| Formula | Space group | Case | Method | Remark | Calculated band gap [eV] | measured |
|---|---|---|---|---|---|---|
| CdₓZn₁₋ₓSe (x = 0.364) | P6₃mc | disordered solid solution | HSE06 | - | 2.08 | - |
| MoₓCr₁₋ₓSi₂ (x = 0.619) | P6₂22 | disordered solid solution | HSE06 | - | 0.98 | - |
| hexagonal dimanganese phosphide | - | - | r²SCAN | - | 0.00 | band gap = 0 eV (a metal, no gap) |
| NiₓFe₁₋ₓTiO₃ (x = 0.75) | R3̄ | disordered solid solution | HSE06 | - | 2.30 | - |
| monoclinic strontium vanadium oxide SrV₄O₈ | C2/m | - | r2SCAN+U | - | 0.48 | - |
| Lu0.625Gd0.375TaO4 | P2/c | random alloy | HSE06 | - | 5.73 | - |
| ZnₓPt₁₋ₓO (x = 0.75) | P6₃mc | disordered solid solution | HSE06 | The cell didn't keep the structure that is given, since its atoms moved up to 1.2 Å from their sites, so its values are those of a distorted form | 0.67 | - |
| orthorhombic scandium tin selenide ScSnSe₃ | Cmc2₁ | - | r2SCAN+rVV10 | - | 0.00 | - |